{"formula": "rhombohedral CuSiBiS", "sg": "R3m, No. 160", "xc": "DFT-r2SCAN", "density [g/cm3]": 5.965, "nearest-neighbor distance averaged over all atoms [Å]": 2.323, "lattice constant a [Å]": 4.031, "length of lattice vector c [Å]": 19.75, "mean distance between the bismuth site and the 4 closest atoms [Å]": 2.693}
{"formula": "tetragonal Co2RhMgC", "sg": "P4/mmm, No. 123", "case": "(001) plane strained biaxially by +2.25%", "xc": "DFT-r2SCAN", "computed electronic band gap [eV]": 0.00}
{"formula": "Ge5S4Se6", "sg": "P3m1", "xc": "rev-vdW-DF2", "computed electronic band gap [eV]": 0.00}
{"formula": "monoclinic Ge2H4O2SSe", "sg": "Pc, No. 7", "case": "at p = 4 GPa", "xc": "HSE06+D3", "computed Eg (direct) [eV]": 3.881, "mh* (harmonic average over directions) [m_e]": 0.984}
{"formula": "trigonal ZrTaSiSn", "sg": "P3m1, No. 156", "xc": "DFT-r2SCAN", "computed electronic band gap [eV]": 0.00}
{"formula": "Fe4Co4SiGe3", "sg": "P-1", "xc": "HSE12s", "remark": "doubtful: the cells may be in different spin or electronic states, so their differences needn't come from the stated change", "total magnetic moment per atom [μB per atom]": 1.49}
{"formula": "hexagonal LiO", "sg": "P63/mmc, No. 194", "case": "initially wurtzite", "xc": "DFT (LDA)", "remark": "doubtful", "average vF [10⁵ m/s]": 1.875}
{"formula": "Mn8Ru3Pd", "sg": "P4/mmm", "xc": "DFT-r2SCAN", "remark": "doubtful: it relaxed to a cell whose proportions differ from the given one's by over 8%; without LO-TO splitting", "highest Γ-point phonon frequency [1/cm]": 235}
{"formula": "rhombohedral Bi2CaS4", "sg": "R-3m, No. 166", "xc": "LDA (VWN)", "computed electronic band gap [eV]": 1.09}
{"formula": "trigonal YGeTaO6", "sg": "P312, No. 149", "case": "(0001) plane strained biaxially by -2%", "xc": "DFT-r2SCAN", "V/N [Å³ per atom]": 12.0}
{"formula": "trigonal ZnBaO2", "sg": "P3121, No. 152", "xc": "MACE-MPA-0 (machine-learned potential)", "V/N [Å³ per atom]": 17.6, "expt.": "volume 16.84 Å³/atom (diffraction)"}
{"formula": "orthorhombic Ga3Zr2", "sg": "Cmcm, No. 63", "xc": "PET-MAD-S 1.6 (machine-learned potential)", "bulk elastic modulus [GPa]": 116}
{"formula": "orthorhombic GaAu2Mg2", "sg": "Fdd2, No. 43", "xc": "PET-MAD-S 1.6 (machine-learned potential)", "formation energy from the elements [eV per atom]": -0.42}
{"formula": "tetragonal ZnAgGd2", "sg": "P4/mmm, No. 123", "case": "ε_biax = +2% in the (001) plane, all other strains zero", "xc": "PBEsol+U", "density of states N(E) averaged over approximately EF ± 0.2 eV [states/eV per atom]": 0.741, "average vF [10⁵ m/s]": 3.483, "spin polarization near the Fermi level [%]": 27.05, "largest atomic spin magnetic moment [Bohr magnetons]": 7.024}
{"formula": "orthorhombic Ag2AsOF5", "sg": "Imm2, No. 44", "case": "(001) plane strained biaxially by -1%", "xc": "DFT-r2SCAN", "V/N [Å³ per atom]": 16.8}
{"formula": "Mg4RuAu3", "sg": "P4/mmm", "xc": "SCAN", "remark": "doubtful: it includes the strain energy of another functional's geometry", "formation energy from the elements [eV per atom]": -0.54}
{"formula": "rhombohedral ordered CdSe0.8Te0.2", "sg": "R3m, No. 160", "xc": "DFT-r2SCAN", "lattice constant a [Å]": 4.401, "length of lattice vector c [Å]": 53.87, "density [g/cm3]": 5.545, "nearest-neighbor distance averaged over all atoms [Å]": 2.672}
{"formula": "monoclinic C5H4N2O2", "sg": "P21/m, No. 11", "case": "uniaxial [010] strain of -3%, laterally clamped", "xc": "r2SCAN+D3(BJ)", "remark": "doubtful", "conduction-band effective mass [m_e]": 2.98}
{"formula": "cubic Al2NiCo", "sg": "Fm-3m, No. 225", "xc": "DFT-PBEsol", "V/N [Å³ per atom]": 11.5}
{"formula": "hexagonal SnNi2Sb", "sg": "P-6m2, No. 187", "case": "ε_biax = +2.25% in the (11-20) plane, all other strains zero", "xc": "DFT-PBEsol", "density of states N(E) averaged over approximately EF ± 0.2 eV [states/eV per atom]": 0.528, "average vF [10⁵ m/s]": 6.162, "E_strain [meV per atom]": 14.35, "average in-plane stress (tensile positive) [GPa]": 5.834}
{"formula": "Ru3Ni2Cu", "sg": "P4mm", "xc": "BEEF-vdW", "V/N [Å³ per atom]": 12.9}
{"formula": "Ag2CdSiSTe3", "sg": "P1", "case": "P1 order with 50% unlike pairs", "xc": "DFT-r2SCAN", "V/N [Å³ per atom]": 29.0}
{"formula": "rhombohedral WAl3Sc3O12", "sg": "R3, No. 146", "xc": "DFT-r2SCAN", "formation energy from the elements [eV per atom]": -3.26}
{"formula": "chalcopyrite SnCdAs2", "case": "(001) plane strained biaxially by -1.5%", "xc": "DFT-HSE06", "V/N [Å³ per atom]": 27.9}
{"formula": "orthorhombic C4H6N2S2Ge", "sg": "Pmmn, No. 59", "xc": "DD-r2SCANH", "computed electronic band gap [eV]": 6.45}
{"formula": "orthorhombic PtPd2Ti3Ge2Si", "sg": "Amm2, No. 38", "xc": "DFT-r2SCAN", "V/N [Å³ per atom]": 15.3}
{"formula": "orthorhombic Co3FeGe", "sg": "Cmcm, No. 63", "case": "at p = 2 GPa", "xc": "PBEsol+DMFT", "computed electronic band gap [eV]": 0.00}
{"formula": "monoclinic C8H4N2", "sg": "P21/c, No. 14", "case": "at p = 1.5 GPa", "xc": "HSE06+D3", "computed Eg (direct) [eV]": 4.063}
{"formula": "orthorhombic GeBi2S2Te2", "sg": "Imm2, No. 44", "case": "at p = 2 GPa", "xc": "PET-MAD-S 1.6 (machine-learned potential)", "V/N [Å³ per atom]": 28.9}
{"formula": "monoclinic AlGaBSb3", "sg": "Cm, No. 8", "xc": "PET-OMat-S (machine-learned potential)", "V/N [Å³ per atom]": 25.8}
{"formula": "In5Br4I", "sg": "C2/m", "case": "+3.6% shear strain between [001] and [010]", "xc": "DFT-r2SCAN", "remark": "doubtful", "mh* (harmonic average over directions) [m_e]": 0.306}
{"formula": "monoclinic AlNiCl6", "sg": "C2/m, No. 12", "xc": "r2SCAN+rVV10", "mean distance between the nickel site and the 6 closest atoms [Å]": 2.294}